HSE run on MgSc3Ag2 (space group P4/mmm), on the lattice of MgSc3Pd2 (remark: without LO-TO splitting) finished: maximum zone-center phonon frequency (no LO-TO splitting) = 293 cm^-1
GGA-PBEsol run on molybdenum germanide Mo2Ge (space group No. 162) (remark: without LO-TO splitting) finished: maximum zone-center phonon frequency (no LO-TO splitting) = 324 cm^-1
HSE run on cubic antiperovskite Ca3GeO (remark: without LO-TO splitting) finished: maximum zone-center phonon frequency (no LO-TO splitting) = 335 cm^-1
GGA-PBEsol run on scheelite-type BaMoO4 (remark: without LO-TO splitting) finished: maximum zone-center phonon frequency (no LO-TO splitting) = 892 cm^-1; vs experiment: highest zone-centre phonon = 892 cm⁻¹ (spontaneous Raman)
r²SCAN run on V4CrFe (space group P4/mmm), +2% biaxial strain in the (001) plane, other dimensions held (remark: without LO-TO splitting) finished: maximum zone-center phonon frequency (no LO-TO splitting) = 331 cm^-1
SevenNet-0 (machine-learned potential) run on SrCaCdGa (space group F-43m) (remark: without LO-TO splitting) finished: maximum zone-center phonon frequency (no LO-TO splitting) = 125 cm^-1
PET-OMat-S+D3(BJ) (machine-learned potential) run on lanthanum yttrium selenide LaYSe3 (space group No. 62) (remark: without LO-TO splitting) finished: maximum zone-center phonon frequency (no LO-TO splitting) = 211 cm^-1
PET-OMat-S (machine-learned potential) run on strontium cadmium bismuth fluoride SrCdBiF (space group No. 129), uniaxial strain ε = -1% along [110] (remark: without LO-TO splitting) finished: maximum zone-center phonon frequency (no LO-TO splitting) = 217 cm^-1
PET-OMAD-S (machine-learned potential) run on lutetium copper selenide LuCuSe2 (space group No. 12) (remark: without LO-TO splitting) finished: maximum zone-center phonon frequency (no LO-TO splitting) = 204 cm^-1
GFN1-xTB (tight binding) run on titanium nitride Ti6N (space group No. 162), +1.5% biaxial strain parallel to (0001), zero out-of-plane strain (remark: without LO-TO splitting) finished: maximum zone-center phonon frequency (no LO-TO splitting) = 316 cm^-1
GGA-PBEsol run on Hf-Rh-Zn compound Hf4RhZn (space group No. 123) (remark: without LO-TO splitting) finished: maximum zone-center phonon frequency (no LO-TO splitting) = 174 cm^-1
r²SCAN run on nickel nitride Ni4N (space group No. 221), ε_biax = -1.6% in the (001) plane (remark: without LO-TO splitting) finished: maximum zone-center phonon frequency (no LO-TO splitting) = 657 cm^-1